Simulation summary

Formula & Space group & System & Method & Remark & Result & measured \\
\hline
NaVO2 & C2/m & -0.5% biaxial strain in the (001) plane & PBEsol & - & length of lattice vector a 5.049 Å; unit-cell parameter b 2.891 Å; c-axis length 5.712 Å; density ρ 4.424 g cm⁻³; average nearest-neighbour interatomic distance 2.083 Å; shortest bond length from O to its first coordination sphere 2.006 Å & NaVO2 (C2/m): a = 5.222, b = 2.975, c = 5.649 Å (powder, 20 K, diffraction, on the paper's own axes) \\
ordered Mg$_{0.5}$Cd$_{0.25}$Zn$_{0.25}$Se & Pm & ε = +2% along [100], all other strain components zero & revPBE & - & E$_{strain}$ 2.797 meV per atom; uniaxial stress (+ tensile, − compressive) 1.584 GPa & - \\
KAuO$_2$ (potassium aurate) & Cmcm & +2% [001] uniaxial strain & PBE & doubtful: the k-points may have missed a band edge, or a crossing of bands & effective mass of electrons 1.22 m_0 & - \\
Bi2 S1 Te2 & R$\bar{3}$m & +3.6% (0001) biaxial strain & PBE+D3(BJ) & without LO-TO splitting & highest-frequency Γ mode without LO–TO splitting 180 cm-1 & - \\
Ag1 Br6 In1 K2 & Fm$\bar{3}$m & - & PET-OMAD-S (machine-learned potential) & - & longitudinal acoustic velocity (polycrystalline average) 3.157 km/s; shear sound speed (polycrystalline) 1.528 km/s; elastic Debye temperature θ$_D$ 161.6 K & - \\
RuCo3Si4 & R3 & +0.5% uniaxial strain along [1-100] & PBEsol & - & electronic DOS in a window of about ±0.2 eV centered on the Fermi energy 0.608 states/eV per atom; degree of spin polarisation around E$_F$ -37.17 %; maximum site-projected spin moment 0.248 μB; E$_{strain}$ 0.253 meV per atom; uniaxial stress (+ tensile, − compressive) 1.400 GPa & - \\
C3 Ge3 Si5 Zr1 & P3m1 & - & PBEsol & - & electronic DOS in a window of about ±0.4 eV centered on the Fermi energy 0.223 states/eV per atom & - \\
Ni1 Pt7 & P2/m & -2% (001) biaxial strain & MACE-MPA-0 (machine-learned potential) & - & average volume per atom 15 Å³ per atom & - \\
CuInSe$_2$ (copper indium diselenide) & R3m & -2% [11$\bar{2}$0] uniaxial strain & PBEsol & - & mean strain normal to the load axis 0.693 % & - \\
As3 Ga2 In2 N1 & Pm & - & PBEsol & - & length of lattice vector a 6.533 Å; unit-cell parameter b 3.869 Å; c-axis length 6.900 Å; density ρ 5.788 g cm⁻³; average nearest-neighbour interatomic distance 2.292 Å; angle between the a and c axes of the conventional cell 91.09 degrees & - \\
Pt1 Se1 Te1 & P3m1 & - & optB88-vdW & - & average volume per atom 24 Å³ per atom & - \\
B3 Ca4 O10 Sb1 & Cm & - & PBE+D4 & - & effective mass of electrons 0.89 m_0 & - \\
Fe1 Ni2 Pt1 & Pmma & +3% biaxial strain parallel to (100), zero out-of-plane strain & PBEsol & - & computed band gap E$_g$ 0.0 eV & - \\
Cs1 Fe1 Te2 & C2/c & - & MS2 & - & maximum site-projected spin moment 3.182 μB & - \\
Ge2Sb2SeTe4 & Cm & - & MACE-MPA-0 (machine-learned potential) & without LO-TO splitting & highest-frequency Γ mode without LO–TO splitting 178 cm-1 & - \\
ordered Ge$_{0.25}$Si$_{0.75}$ & Fmm2 & +1% (100) biaxial strain & PBE & - & average volume per atom 23 Å³ per atom & - \\
ordered Ga$_{0.5}$Al$_{0.5}$N & P3m1 & +3.6% (0001) biaxial strain & PBEsol & - & computed E$_g$ (direct) 1.972 eV & - \\
4H-silicon carbide & - & at 6 GPa & GW (G0W0 from PBE) & - & computed band gap E$_g$ 3.1 eV & SiC (4H polytype, P63mc) at ambient pressure: band gap 3.26 eV \\
PtSe$_2$ (platinum diselenide) & - & 2D sheet & PBEsol & without LO-TO splitting & highest-frequency Γ mode without LO–TO splitting 230 cm-1 & - \\
ordered InP$_{0.6}$As$_{0.4}$ & Cm & +2.4% [010] uniaxial strain & PET-OMAD-S (machine-learned potential) & - & E$_{strain}$ 3.603 meV per atom; uniaxial stress (+ tensile, − compressive) 1.767 GPa & - \\
Fe3NiSb4 & P2/m & - & rSCAN & - & electronic DOS in a window of about ±0.2 eV centered on the Fermi energy 0.780 states/eV per atom; degree of spin polarisation around E$_F$ -46.95 %; maximum site-projected spin moment 2.125 μB & - \\
Cr1 Ni1 Se2 & P$\bar{3}$m1 & ε = +1.6% along [1$\bar{1}$00], all other strain components zero & HSEsol & - & net magnetic moment μ 0.5 Bohr magnetons per atom & - \\
Ge1 Mg1 O2 & Pm & using the MgSnO$_2$ cell parameters & rev-vdW-DF2 & - & average nearest-neighbour interatomic distance 1.921 Å; average nearest-neighbor distance at the 3-coordinate Ge site 2.025 Å & - \\
Cu2FeSnSe4 & I-42m & -1.5% uniaxial strain along [110] & MACE-MPA-0 (machine-learned potential) & - & average volume per atom 23 Å³ per atom & - \\